Calculated properties

vdW-DF3-opt1 run on ilmenite-type LiNbO₃ (No. 148) finished: calculated E_gap = 3.9 eV [lab value: LiNbO3 (R3c): band gap = 4.0 eV (approximate value)]
HSE06 run on Li2TlSb (Fm-3m) finished: calculated E_gap = 0.4 eV
HSE06+D3(BJ) run on CdSn₃O₄ (No. 38) (remark: doubtful) finished: calculated E_gap = 0.6 eV
DD-RSH-CAM run on AgAlO₂ (No. 33) finished: calculated E_gap = 4.0 eV [lab value: band gap = 2.95 eV (powder)]
HSE06 run on InGa5P6 (R3) finished: calculated E_gap = 2.1 eV
HSE06 run on Mg₃ZnO₄ (No. 47), P = 4 GPa finished: calculated E_gap = 5.0 eV
HSE06 run on Sn2TiS3Se3 (P3m1), at 0.5 GPa finished: calculated E_gap = 1.0 eV
LDA run on TaVNbRu (Imma) finished: calculated E_gap = 0.0 eV
r2SCAN run on LaYV₂O₈ (No. 119) finished: calculated E_gap = 3.4 eV
HSE06 run on SnSi6C (P-42m), -1.2% biaxial strain in the (001) plane (remark: doubtful: so small a gap may close between the k-points) finished: calculated E_gap = 0.1 eV
DD-r2SCANH run on MgTiIrGa (No. 216), uniaxial [111] strain of +1% finished: calculated E_gap = 1.4 eV
r2SCAN+SOC run on Ta₅Zn (No. 189) finished: calculated E_gap = 0.0 eV